Calculations on the (010) surface of monoclinic NbTe2 [C2/m, #12] (7.2 Å thick) with MACE-MPA-0 (machine-learned potential) yield a γ_surf of 0.5 J/m².
With PBEsol, we obtain for the (110) surface of Mn3Si [Fm-3m, #225] (5.9 Å thick) (remark: doubtful) a WF of 4.9 eV.
With SevenNet-l3i5 (machine-learned potential), we obtain for the (10-10) surface of AuCu3Sn4 [P-3m1, #164] (10.8 Å thick) a γ_surf of 0.5 J/m².
With PET-OMat-S (machine-learned potential), we obtain for Rh_Cu in L12 Cu3Pt (substituted fraction x = 1/24) an energy of substitution of 0.6 eV.
With PET-OMat-S (machine-learned potential), we obtain for pyrite-type PtP2 a formation energy from the elements of -0.7 eV per atom.
Calculations on the (100) surface of LaZnSbO [P4/nmm] (8.4 Å film) with optB88-vdW yield an ionization potential (IP) of 2.9 eV.
With HSE06, we obtain for Mg6ZnO7 [C2/m, #12] a calculated widest DOS gap near the Fermi level E_F of 5.565 eV and a calculated occupied-unoccupied gap of 5.565 eV.
Calculations on Cd2PI [P3m1, #156] with PBEsol yield a lowest zone-center optical phonon frequency (negative if imaginary) of 29.85 cm-1.
With PBE+D3(BJ), we obtain for BiSbTe3 [Cm] an a-axis length of 15.37 Å, a unit cell dimension b of 4.280 Å, a cell parameter along the c axis of 9.678 Å and a lattice angle β of the conventional cell of 94.14 degrees.
With PBEsol, we obtain for Mg3Cd5Zn2S6Se4 [P1] a reciprocal of the direction-averaged inverse hole effective mass of 0.650 m0 and an energy relative to the composition-weighted average of Cd4ZnS3Se2 and Mg4ZnS3Se2 in their Imm2 forms of -2.276 meV atom⁻¹.
Calculations on GaTe [R3m, #160] with r2SCAN+D3(BJ) yield a calculated min. direct gap of 0.903 eV. When GaTe (P63/mmc) is measured, the smallest direct gap is 1.45 eV (film, optical transmission).
Calculations on the (0001) surface of rhombohedral Bi [R-3m, #166] (7.8 Å thick) with r2SCAN (remark: doubtful) yield a WF of 4.2 eV. As measured, Bi (α-As type, R-3m) has a work function of 4.3 eV.
Calculations on WMoSi4 [Cmmm, #65] with r2SCAN+rVV10 yield a calculated band gap of 0.0 eV.
With TPSS, we obtain for Bi substituting for W in 2H-WSe2 [P63/mmc] (1 in 8) (remark: doubtful) a net spin magnetic moment per cell of 0.001 μ_B and a maximum local spin moment of 0.000 μ_B.
Calculations on HfGe2Si3N8 [Cm, #8] with revTPSS (remark: doubtful: it includes the strain energy of another functional's geometry) yield an energy relative to the composition-weighted average of Ge3Si3N8 and Hf3Si3N8 in their Imm2 forms of 69.37 meV atom⁻¹.
With r2SCAN+rVV10, we obtain for the (010) surface of Ca2PbO4 [Pbam, #55] (19.8 Å thick) an E_vac − E_CBM of 3.2 eV.